DFT results

1. trigonal Ag3RbO2 (space group P-3m1, no. 164), at the lattice parameters of CsAg3O2: HSE06@PBE calculated smallest direct gap 2.485 eV
2. Ge4S2SeTe (space group Pm), +2% biaxial strain in the (001) plane: rev-vdW-DF2 calculated smallest direct gap 0.734 eV
3. L12 PdNi3 (space group Pm-3m, no. 221): DFT-PBEsol lowest optical phonon at the zone centre (negative if imaginary) 170.7 cm⁻¹
4. trigonal ZrCdCSe (space group P3m1, no. 156), -2% strain applied along the [0001] axis: DFT-PBE energy relative to the unstrained cell 1.740 meV/atom, uniaxial stress, positive in tension -1.086 GPa
5. Ni4SiGe3 (space group Pm), -1.6% biaxial strain in the (100) plane: MACE-MPA-0 (machine-learned potential) volume 13 Å³/atom
6. rhombohedral AuCu3Mg2 (space group R-3m, no. 166): DFT-PBE formation energy -0.2 eV/atom
7. tetragonal VTaK2O6 (space group P4/mmm, no. 123): MACE-MPA-0 (machine-learned potential) bulk modulus 175 GPa
8. orthorhombic Fe2Y2Sr4O9 (space group Fmmm, no. 69): PBE+U largest spin moment on one atom 3.680 μB
9. orthorhombic HfSi2O6 (space group C222, no. 21), +1.2% [100]/[001] shear strain: DFT-PBEsol (remark: doubtful) hole mass (harmonic mean over directions) 1.957 m_e
10. trigonal NbPtSe2Te2 (space group P3m1, no. 156): PBE+D3(BJ) formation energy -0.3 eV/atom
11. hexagonal Mn2Te3O9 (space group P63/m, no. 176): DFT-r2SCAN net magnetic moment 0.6 μB/atom
12. cubic GaAs: DFT-PBE (remark: without LO-TO splitting) highest zone-center phonon frequency 252 cm-1; vs lab value: highest zone-centre phonon = 269 cm⁻¹ (far-infrared ellipsometry)
13. trigonal CrWTaN3 (space group P3m1, no. 156): r2SCAN+rVV10 density of states within about 0.2 eV of the Fermi level 0.424 states/eV per atom, spin polarisation near the Fermi level 13.81 %, largest spin moment on one atom 2.066 μB
14. monoclinic ZnCd3Se4 (space group Pm, no. 6): PET-OMAD-S (machine-learned potential) bulk modulus 53 GPa
15. rhombohedral Al4CoPd (space group R-3m, no. 166), external pressure of 10 GPa: rVV10 volume 15 Å³/atom
16. Sr8Rh2Co3 (space group P4mm): DFT-PBE net magnetic moment 0.0 μB/atom
17. CaMg2Bi2 (space group P-3m1), -1.5% uniaxial strain along [11-20]: SevenNet-0 (machine-learned potential) lowest optical phonon at the zone centre (negative if imaginary) 50.26 cm⁻¹
18. Ti2VC3 (space group Immm): GFN1-xTB (tight binding) lowest optical phonon at the zone centre (negative if imaginary) 228.9 cm⁻¹
19. Li2NiW2O8 (space group P-1), +1% biaxial strain in the (010) plane: DFT-PBE volume 11 Å³/atom; vs lab value: unstrained Li2NiW2O8 (P-1): volume = 10.34 Å³/atom (diffraction)
20. orthorhombic MoNb (space group Cmmm, no. 65): DFT-PBEsol density of states within about 0.2 eV of the Fermi level 0.604 states/eV per atom, mean Fermi velocity 7.919 10⁵ m/s, shear modulus (Hill average) 81.13 GPa, Young's modulus (Hill average) 218.0 GPa, energy relative to the R-3m structure -352.4 meV/atom, Poisson's ratio (Hill average) 0.343
21. orthorhombic Hg5SSe3Te (space group Imm2, no. 44): r2SCAN+rVV10 formation energy -0.2 eV/atom
22. rhombohedral Pd4Pt (space group R-3m, no. 166), +1% strain applied along the [0001] axis: AM05 density of states within about 0.2 eV of the Fermi level 2.000 states/eV per atom
23. tetragonal TiZrBa2O6 (space group P4/mmm, no. 123), (100)-plane biaxial strain: +1%: DFT-PBEsol (remark: without LO-TO splitting) highest zone-center phonon frequency 662 cm-1
24. tetragonal MoReO6 (space group P4/nmm, no. 129): DFT-PBE (remark: doubtful) mean distance to the nearest neighbour 1.826 Å, mean distance from the Re site to its 5 nearest neighbours 1.855 Å